Computed values

| Formula | Symmetry | System | Functional | Remark | Calculated bandgap [eV] | measured |
|---|---|---|---|---|---|---|
| IrNi2Cu2Al5 | Cm | biaxially strained by +2% in the (001) plane | r²SCAN | - | 0.00 | - |
| Sn2GeSiO8 | Cmm2 | uniaxial strain ε = -4.5% along [001] | HSE | - | 3.73 | - |
| Hf3ZrSe8 | P-4m2 | at 12 GPa | r²SCAN | - | 0.25 | - |
| NaVSe2 | R-3m | - | r²SCAN | doubtful: so small a gap may close between the k-points | 0.07 | - |
| Na3As-type trilithium phosphide | - | - | GGA-PBEsol | - | 0.62 | - |
| Pb2HfZrO6 | I4mm | +2% biaxial strain in the (110) plane, other dimensions held | PW91 | - | 2.17 | - |
| ReC2 | P63/mmc | - | PW91 | - | 0.00 | - |
| ordered Zr0.5Ti0.5Ge | Pmn21 | lattice parameters set to ZrTiSi2 values | WC | - | 0.00 | - |
| Sc2InN3 | P-3m1 | biaxially strained by +2% in the (0001) plane | GGA-PBE | - | 1.13 | - |
| GeSiO4 | Cmmm | - | PW91 | - | 2.63 | - |
| Hg2Sb2O5 | P-3m1 | - | SCAN | - | 0.00 | - |
| α-Sr3P2O8 | - | - | GGA-PBE | - | 6.01 | - |
| GeSi2N4 | P21/m | external pressure of 5 GPa | GGA-PBE | - | 3.96 | - |
| TiMoS4 | P-6m2 | biaxially strained by +1.5% in the (0001) plane | DFT-LDA | - | 0.00 | - |
| Ru2PtNi2Si10 | R3m | - | SCAN | - | 0.00 | - |
| Mn2ZnS3 | Immm | uniaxial strain ε = +1.5% along [001] | DFT-LDA | not the ground state | 0.00 | - |
| Mg2NbO4 | Imma | - | GGA-PBE | - | 0.00 | - |
| LaB6 | Pm-3m | on the lattice of YB6 | r²SCAN | - | 0.00 | - |
| GaAlAsSb | R3m | +1.5% uniaxial strain along [0001] | GGA-PBEsol | - | 0.33 | - |
| TiZrGe | Cmcm | biaxially strained by -1.2% in the (001) plane | r²SCAN+SOC | - | 0.00 | - |
| GaAlNP | Pmm2 | uniaxial strain ε = -1.5% along [100] | LAK | doubtful: so small a gap may close between the k-points | 0.04 | - |
| tetragonal CsAuI3 | I4/mmm | - | HSE06@PBE | - | 1.14 | band gap = 1.06 eV (powder, optical absorption edge) |
| layered lithium niobite | - | (0001) in-plane biaxial strain of +3%, no out-of-plane cell relaxation | PBE0@PBE | - | 2.82 | - |
| MnP-type platinum monosilicide | - | (100) in-plane biaxial strain of +3%, no out-of-plane cell relaxation | GGA-PBEsol | - | 0.00 | unstrained PtSi (B31, Pnma): band gap = 0 eV (a metal, no gap) |